First-principles data

Crystal, Space group, System, experiment, Theory, Remark, Result
Al₂PtSr, "R3̄m, No. 166", "neutral interstitial boron atom (Bᵢ), cell size N_atoms = 32", -, r2SCAN+rVV10, -, mean density of states in a window of roughly ±0.4 eV centred on EF 0.412 states/eV per atom
AgAuTiMg (110) surface, "F4̄3m, No. 216", 11.4 Å thick layer, -, DFT (LDA), -, mean density of states in a window of roughly ±0.2 eV centred on EF 0.731 states/eV per atom
Al₉Cu₄Ni₂, "P3̄m1, No. 164", "silver atom occupying a nickel lattice site (Ag_Ni), 1 of 6 replaced", -, DFT-HSE06, -, mean density of states in a window of roughly ±0.4 eV centred on EF 0.190 states/eV per atom
Pd₂Nb (010) surface, "Immm, No. 71", 7.8 Å thick layer, -, DFT-HSE06, -, work function φ 4.2 eV
Ba₂GeAs₂, "P2₁/c, No. 14", -, -, DFT-HSE06, -, theoretical largest energy gap near the Fermi level 0.928 eV; theoretical E_LUMO − E_HOMO 0.928 eV
BiCr₄Se₈, "R3̄m, No. 166", "neutral vacancy on the chromium sublattice (V_Cr) (site 1 of 2), cell size N_atoms = 26", -, DFT-r2SCAN, -, mean density of states in a window of roughly ±0.4 eV centred on EF 0.510 states/eV per atom; spin polarization near EF 52.73 %; total magnetization of the cell 16.81 μB; largest local spin magnetic moment μ_spin 3.016 μB
CuAu₈Ge₂, "C2/m, No. 12", "neutral interstitial nitrogen atom (Nᵢ), pure-element reservoirs, 33-atom supercell", -, WC, doubtful: it includes the strain energy of another functional's geometry, ΔEf 2.1 eV
Nb₂Ta₂C₃ (101̄1) surface, "R3̄m, No. 166", 10.7 Å thick layer, -, optB88-vdW, "doubtful: the cells may differ in a second way, such as a distortion that only some of them made, so their differences needn't come from the stated change", mean density of states in a window of roughly ±0.2 eV centred on EF 0.427 states/eV per atom
Ga₄In₃As₂Sb₅, "P1, No. 1", "neutral vacancy on the arsenic sublattice (V_As) (next to 3 Ga and 1 In), pure-element reservoirs, 28-atom supercell", -, TM, doubtful: it includes the strain energy of another functional's geometry, ΔEf 2.3 eV
PbCs₂F₂Cl₂ (100) surface, "I4/mmm, No. 139", 9.7 Å thick layer, -, DFT-HSE06, -, theoretical energy gap 5.0 eV
Pt3Ag5, P4/mmm, -, -, EAM (force field), -, min. optical phonon freq. at Γ (imag. as negative) 34.59 1/cm
Cu2GaAlO4, Pmma, "neutral Ga-on-Cu antisite (site 2 of 2), 32-atom cell", "undoped CuAl0.5Ga0.5O2 (alloy, R-3m): band gap = 2.84 eV (optical absorption)", evGW0@r2SCAN, -, theoretical largest energy gap near the Fermi level 0.930 eV; theoretical E_LUMO − E_HOMO 0.930 eV
CoRuZrSc, "F4̄3m, No. 216", "nickel atom occupying a cobalt lattice site (Ni_Co), 1 of 8 replaced", -, DFT-r2SCAN, "doubtful: the cells may be in different spin or electronic states, so their differences needn't come from the stated change", energy of substitution -1.6 eV
VMnRuZn, F-43m, -, -, PBEsol+DMFT, -, largest local d moment surviving at long times in the paramagnet 2.453 μB; highest instantaneous on-site magnetic moment of the d electrons 2.963 μB
ordered ScOCl₀.₅Br₀.₅, "Pmm2, No. 25", "freestanding sheet, 2-layer-thick film", -, HSE06+D3, doubtful, electron affinity χ 3.4 eV
LaCuOTe, P4/nmm, "neutral Te vacancy, 32-atom cell, from the pure elements", -, DFT-HSE06, doubtful: it includes the strain energy of another functional's geometry, ΔEf 2.8 eV
B2 CoTi, -, "lead atom occupying a cobalt lattice site (Pb_Co), 1 of 16 replaced", -, DFT-r2SCAN, -, energy of substitution 2.2 eV
In₆Ti₅Hf, "Immm, No. 71", "neutral vacancy on the indium sublattice (V_In) (next to 1 Hf, 4 In and 7 Ti), pure-element reservoirs, 36-atom supercell", -, DFT-HSE06, doubtful: it includes the strain energy of another functional's geometry, ΔEf 2.6 eV
Nb4Co3, P6/mmm, -, -, DFT-r2SCAN, -, mean density of states in a window of roughly ±0.4 eV centred on EF 1.010 states/eV per atom
ordered Hf₀.₅Ti₀.₅Zn, "P4/mmm, No. 123", "neutral titanium-on-zinc antisite defect (Ti_Zn), cell size N_atoms = 32", -, r2SCAN+D3(BJ)-ATM, "doubtful: the moment doesn't fit the electron count, so bands are partly filled on this k-mesh", total magnetization of the cell 1.755 μB; largest local spin magnetic moment μ_spin 1.405 μB
RhV₂C, "P6₃/mmc, No. 194", -, -, DFT-HSE06, doubtful: it includes the strain energy of another functional's geometry, formation energy -0.6 eV atom⁻¹
perovskite GaYO₃ (100) surface, "Pnma, No. 62", 11.1 Å thick layer, -, DFT-PBEsol, -, theoretical energy gap 2.8 eV
CoZr₂Ge₂ (010) surface, "C2/m, No. 12", 7.9 Å thick layer, -, DFT-r2SCAN, -, mean density of states in a window of roughly ±0.2 eV centred on EF 0.804 states/eV per atom
HfSb₂, "P4/nmm, No. 129", -, -, DFT-HSE06, -, mean density of states in a window of roughly ±0.4 eV centred on EF 0.285 states/eV per atom
alpha-Fe, -, -, -, PBEsol+DMFT, -, largest local d moment surviving at long times in the paramagnet 1.901 μB; highest instantaneous on-site magnetic moment of the d electrons 2.421 μB
ordered Si₀.₅Ge₀.₂₅Sn₀.₂₅, "P1, No. 1", "neutral interstitial copper atom (Cuᵢ), cell size N_atoms = 32", -, DFT-r2SCAN, -, displacement d_max of the most displaced host atom 0.132 angstrom
NpAs, Fm-3m, "(001) surface, 5.7 Å film", -, DFT-r2SCAN, -, mean density of states in a window of roughly ±0.2 eV centred on EF 0.265 states/eV per atom; spin polarization near EF 85.89 %; largest local spin magnetic moment μ_spin 3.689 μB
MgAs4, P21/c, -, "MgAs4 (P41212): formation enthalpy = -126 kJ/mol, or -0.261 eV/atom (298 K)", DFT-r2SCAN, -, formation energy -0.3 eV atom⁻¹
MoTaS₂Te₂, "Pm, No. 6", "freestanding sheet, 3-layer-thick film", -, HSE03, -, mean density of states in a window of roughly ±0.2 eV centred on EF 0.448 states/eV per atom
TiCe₃Sb₅, "P6₃/mcm, No. 193", "bismuth atom occupying an antimony lattice site (Bi_Sb) (8-fold site), 1 of 20 replaced", -, DFT-PBEsol, -, energy of substitution 0.4 eV
AuCu₂Ag₅, "Pmm2, No. 25", -, -, DFT-HSE06, -, mean density of states in a window of roughly ±0.4 eV centred on EF 0.226 states/eV per atom
USb (001) surface, "Fm3̄m, No. 225", 12.2 Å thick layer, -, PBEsol+SOC, -, net magnetization 1.2 μB per atom